{"compound": "orthorhombic CsGd2AgS4", "space_group": "Cmcm", "method": "r²SCAN+rVV10", "largest site-resolved magnetic moment [μB]": 6.96, "volume magnetization μ_0M [T]": 0.00, "FM stabilisation energy against the most favourable competing order [meV per magnetic atom]": -3}
{"compound": "tetragonal TaCu3", "space_group": "P4/nmm", "method": "r²SCAN, Reuss's bound at 300 K", "r2SCAN-calculated K_Reuss at 300 K [GPa]": 160.1}
{"compound": "monoclinic BiAsO", "space_group": "P21/m", "method": "r²SCAN", "formation enthalpy [eV per atom]": -0.58}
{"compound": "monoclinic Nb5V4O12", "space_group": "Pm", "method": "r²SCAN+U", "compression modulus [GPa]": 173}
{"compound": "Ba3Fe3TaSi2O14", "space_group": "P321", "method": "HSE06", "ω_max(Γ) in HSE06 without LO-TO splitting [1/cm]": 995, "integrated molar absorption coefficient of the strongest IR line at the HSE06 level [km/mol per formula unit]": 4353, "volume-normalised total infrared band strength at the HSE06 level [km/mol per Å³]": 61.98, "HSE06-calculated ratio of the strongest infrared line's strength to the summed strength of all lines [%]": 21, "position of the strongest IR peak (HSE06) [1/cm]": 536}
{"compound": "tetragonal LaSiO2N", "space_group": "P4/mmm", "method": "HSE06", "formation enthalpy [eV per atom]": -2.37}
{"compound": "rhombohedral TiV4C5", "space_group": "R-3m", "system": "spin-orbit: if heavy", "method": "linear response in r²SCAN", "electron-phonon coupling strength": 0.75}
{"compound": "SnSi", "space_group": "F-43m", "method": "r²SCAN", "crystallographic density D_x [g/cm³]": 4.48, "cohesive energy E_c [eV per atom]": 3.81}
{"compound": "wurtzite manganese monoselenide", "method": "r²SCAN", "formation enthalpy [eV per atom]": -0.94, "expt.": "MnSe (Fm-3m): formation enthalpy -154.9 kJ/mol"}
{"compound": "monoclinic Ag2NbMo2Te6", "space_group": "C2/m", "system": "gap: HSE06, wavelength: 340, period: 92, width: 28, height: 140", "method": "r²SCAN+rVV10, with independent particles", "thin-film refractive index (n) at λ = 340 nm": 3.50, "film extinction coefficient at 340 nm": 2.33}
{"compound": "KHg2NbMo2Te2Se4", "space_group": "Cmcm", "method": "r²SCAN+rVV10", "cell volume per atom [A^3/atom]": 24.3}
{"compound": "rhombohedral In2AsTe", "space_group": "R-3m", "method": "r²SCAN+rVV10", "cell volume per atom [A^3/atom]": 25.8}
{"compound": "SO2", "space_group": "Aea2", "method": "r²SCAN+rVV10", "cell volume per atom [A^3/atom]": 17.0, "expt.": "volume 18.45 Å³/atom (143 K, diffraction)"}
{"compound": "MgCdSb2", "space_group": "P212121", "method": "r²SCAN+rVV10", "compression modulus [GPa]": 46}
{"compound": "trigonal Y2ScN3", "space_group": "P-3m1", "method": "r²SCAN", "cell volume per atom [A^3/atom]": 13.6}
{"compound": "orthorhombic Rb2MgHgCdTe4", "space_group": "I222", "system": "temperature: 300", "method": "r²SCAN+rVV10", "r2SCAN BTE lattice thermal conductivity along c at 300 K [W m-1 K-1]": 0.30}
{"compound": "Sc6RhN4", "space_group": "I4/mmm", "system": "(110) surface", "method": "r²SCAN", "γ_surf [J/m²]": 1.33}
{"compound": "monoclinic Sr2Mg2Sb3", "space_group": "C2/m", "method": "HSE06", "theoretical E_g [eV]": 0.78}
{"compound": "cubic K2Sn2O3(201) surface", "method": "r²SCAN", "γ_surf [J/m²]": 0.56}
{"compound": "CaLaCoPtO6", "space_group": "Pc", "method": "r²SCAN", "theoretical E_g [eV]": 0.75}
{"compound": "triclinic RbGaSi7Te12", "space_group": "P1", "method": "PBEsol", "crystallographic density D_x [g/cm³]": 3.37, "energy relative to competing phases [meV/atom]": 39}
{"compound": "rhombohedral In2SeS", "space_group": "R3m", "method": "r²SCAN+rVV10", "crystallographic density D_x [g/cm³]": 5.07, "energy relative to competing phases [meV/atom]": 13, "cohesive energy E_c [eV per atom]": 3.44}
{"compound": "Ge2WO6", "space_group": "P42/mnm", "method": "r²SCAN+U", "formation enthalpy [eV per atom]": -1.92}
{"compound": "t-lithium iron dioxide", "space_group": "Pna21", "method": "derived from displacements and Berry phases for the dielectric response (r²SCAN+U)", "mean polar phonon frequency [1/cm]": 458}
{"compound": "rhombohedral Nb9AuIn", "space_group": "R3m", "method": "PBEsol", "compression modulus [GPa]": 177}
{"compound": "monoclinic K2NaTlZn6O8", "space_group": "P21", "system": "temperature: 300", "method": "HSE06", "lattice thermal conductivity along the c axis at 300 K (BTE, HSE06) [W m-1 K-1]": 1.38}
{"compound": "triclinic BaLaNb2O3N3(01-1) surface", "space_group": "P1", "method": "r²SCAN", "γ_surf [J/m²]": 1.29}
{"compound": "rhombohedral WMoS4", "space_group": "R-3m", "method": "HSE06", "theoretical E_g (direct) [eV]": 1.86, "expt.": "WMoS4 (alloy, P63/mmc): smallest direct gap 1.85 eV (photoluminescence)"}
{"compound": "MgNiTiO(PO4)2", "space_group": "Pnma", "system": "(101) surface", "method": "r²SCAN+U", "remark": "perhaps lowered by a distortion", "γ_surf [J/m²]": 1.20}
{"compound": "trigonal SrCaZn2O2Te2", "space_group": "P3m1", "method": "r²SCAN", "magnetic moment [μ_B/atom]": 0.00}
{"compound": "hexagonal GaAl3N4", "space_group": "P63mc", "method": "HSE06", "cell volume per atom [A^3/atom]": 10.6}
{"compound": "ZrCr2", "space_group": "I41/amd", "system": "(001) surface", "method": "r²SCAN", "γ_surf [J/m²]": 1.99}